With MS-PBEl, we obtain for Nb4Fe4Ru4Al3Ga (#215) a computed E_g (direct) of 0.164 eV.

With evGW0@r2SCAN, we obtain for BaCaAg2As2 (#164) a computed E_g (direct) of 0.337 eV.

With DFT-PBEsol, we obtain for MgZnAl4O8 (#38) a computed E_g (direct) of 4.203 eV.

Calculations on demicheleite-(Br) (BiSBr) with PBE0@PBE yield a computed E_g (direct) of 3.488 eV. As measured, BiSBr (Pnma) has a smallest direct gap of 2.25 eV (nanostructure, optical absorption).

With evGW0@r2SCAN, we obtain for C6H14N4O4S2 (P-1) (at 1 GPa) a computed E_g (direct) of 5.971 eV.

Calculations on Mg4Hg4S7Se (P3m1) with DFT-PBEsol yield a computed E_g (direct) of 0.478 eV.

With DFT-r2SCAN, we obtain for Li4HfS4 (#121) a computed E_g (direct) of 3.960 eV.

Calculations on Sr2TiPtO6 (#225) with optB88-vdW yield a computed E_g (direct) of 1.089 eV.